First-principles data

Compound & Space group & Case & Functional & Calculated largest eigenvalue gap in the neighborhood of the Fermi level [eV] & Calculated E_LUMO − E_HOMO [eV] & lab value \\
\hline
MgZn₂O₃ & Pmm2 & neutral vacancy on the O sublattice (site 4 of 4), calculated in a cell of 24 atoms & GGA-PBE & 1.133 & 1.133 & MgZn2O3 (alloy, P63mc): band gap = 3.99 eV (film, optical transmission) \\
TaNbO₅ & P2₁/m & - & GGA-PBE & 1.944 & 1.944 & - \\
MgCdS2 & I-42d & neutral S interstitial, 32-atom cell & HSE06@PBE & 2.462 & 2.462 & - \\
PbGeSTe & R3m & - & mBJ & 1.055 & 1.055 & - \\
alpha-Si3N4 & P31c & neutral Si interstitial, 28-atom cell & GGA-PBEsol & 1.863 & 0.746 & undoped Si3N4 (P31c): optical gap = 5.6 eV (powder, diffuse reflectance edge) \\
wurtzite ZnTe & P6₃mc & - & HSE06@PBE & 2.331 & 2.331 & ZnTe (P63mc): band gap = 2.3 eV (nanostructure, micro-photoluminescence of single nanowires at room temperature) \\
Sn₃GeO₈ & Immm & neutral antisite Ge on the Sn sublattice (site 2 of 2), calculated in a cell of 24 atoms & r2SCAN meta-GGA & 1.363 & 1.363 & - \\
Hf₂TiVO₈ & Pm & - & GGA-PBE & 2.422 & 0.365 & - \\